{"compound": "MgTa2O6 (magnesium tantalate)", "space_group": "P42/mnm", "system": "pressurized to 8 GPa", "lab value": "MgTa2O6 (P42/mnm) at ambient pressure: static permittivity = 30.5 (powder, microwave dielectric measurement)", "method": "PBEsol", "static dielectric constant ε0": 27.1}
{"compound": "spinel zinc gallate", "lab value": "static permittivity = 10.5 (microwave Hakki-Coleman resonator)", "method": "PBEsol", "static dielectric constant ε0": 11.1}
{"compound": "InF3 (indium fluoride)", "space_group": "P-3m1", "system": "with the lattice vectors of LuF3", "method": "PBEsol", "static dielectric constant ε0": 9.8}
{"compound": "rhombohedral LaAlO3", "space_group": "R-3c", "system": "+3% biaxial strain in the (11-20) plane, other dimensions held", "lab value": "unstrained LaAlO3 (rhombohedral perovskite, R-3c): static permittivity = 23.4 (ceramic, 298 K, microwave frequency)", "method": "PBEsol", "static dielectric constant ε0": 36.1}
{"compound": "TiNF (titanium nitride fluoride)", "space_group": "F-43m", "method": "PBEsol", "static dielectric constant ε0": 126.1}
{"compound": "TiSiO4 (titanium orthosilicate)", "space_group": "Cmmm", "lab value": "Ti0.5Si0.5O2 (alloy): static permittivity = 23 (sol-gel film calcined at 600 C, 0.5 kHz to 13 MHz, approximate)", "method": "PBEsol", "remark": "doubtful", "static dielectric constant ε0": 103.2}
{"compound": "NaLiNb2O6", "space_group": "R3", "method": "PBEsol", "static dielectric constant ε0": 40.4}
{"compound": "SnGeO4", "space_group": "Cmmm", "method": "PBE", "remark": "doubtful", "static dielectric constant ε0": 14.6}
{"compound": "2H-SiC", "space_group": "P63mc", "system": "+1.2% uniaxial strain along [1-100]", "lab value": "unstrained SiC (3C and 6H): static permittivity = 9.7", "method": "PBEsol", "static dielectric constant ε0": 10.7}
{"compound": "wurtzite lithium chloride", "lab value": "LiCl (Fm-3m): static permittivity = 12 (table mostly at 300 K)", "method": "PBEsol", "static dielectric constant ε0": 4.6}
{"compound": "rock-salt cesium chloride", "space_group": "Fm-3m", "lab value": "CsCl (phase not stated): static permittivity = 7.2 (single crystal, low frequency)", "method": "PBE+D3(BJ)", "static dielectric constant ε0": 5.8}
{"compound": "Zn4Te3S", "space_group": "P-43m", "system": "-2.4% biaxial strain in the (001) plane, other dimensions held", "method": "PBEsol", "remark": "doubtful", "static dielectric constant ε0": 10.8}
{"compound": "KO4Cl", "space_group": "F-43m", "lab value": "KO4Cl (Pnma): static permittivity = 5.9 (298 K, at 2 MHz)", "method": "PBE", "static dielectric constant ε0": 10.8}
{"compound": "HfTiCl8", "space_group": "P2", "system": "ε_[001] = +3%, uniaxial", "method": "PBE+D3(BJ)", "static dielectric constant ε0": 6.2}
{"compound": "YGaN2", "space_group": "P3m1", "method": "PBEsol", "remark": "doubtful", "static dielectric constant ε0": 14.3}
{"compound": "K2ZnC2O6", "space_group": "R-3m", "method": "PBEsol", "static dielectric constant ε0": 8.7}
{"compound": "ScCdInO4", "space_group": "R3m", "system": "pressurized to 7.5 GPa", "method": "PBEsol", "static dielectric constant ε0": 12.2}
{"compound": "BeS2", "space_group": "Cccm", "system": "(001)-plane biaxial strain: +4.5%", "method": "PBEsol", "remark": "doubtful", "static dielectric constant ε0": 8.1}
{"compound": "YScGaN3", "space_group": "P3m1", "system": "-1% biaxial strain in the (0001) plane", "method": "PBE", "static dielectric constant ε0": 53.2}
{"compound": "AlGaPAs", "space_group": "Pmc21", "system": "at 1 GPa", "method": "PBEsol", "remark": "doubtful", "static dielectric constant ε0": 12.2}
{"compound": "AlB2N2P", "space_group": "P3m1", "method": "PBEsol", "remark": "doubtful", "static dielectric constant ε0": 10.6}
{"compound": "Sc2O3 (scandium oxide)", "space_group": "R-3c", "system": "pressurized to 2 GPa", "lab value": "Sc2O3 (Ia-3) at ambient pressure: static permittivity = 14", "method": "PBEsol", "static dielectric constant ε0": 19.7}
{"compound": "double perovskite Na2LiAlH6", "system": "ε_[110] = +1%, uniaxial", "method": "PBEsol", "static dielectric constant ε0": 12.0}
{"compound": "alpha-quartz SiO2", "space_group": "P3221", "system": "at 1.5 GPa", "lab value": "SiO2 (quartz, P3121) at ambient pressure: static permittivity = 4.5 (at 1.8 GHz)", "method": "LDA", "static dielectric constant ε0": 4.8}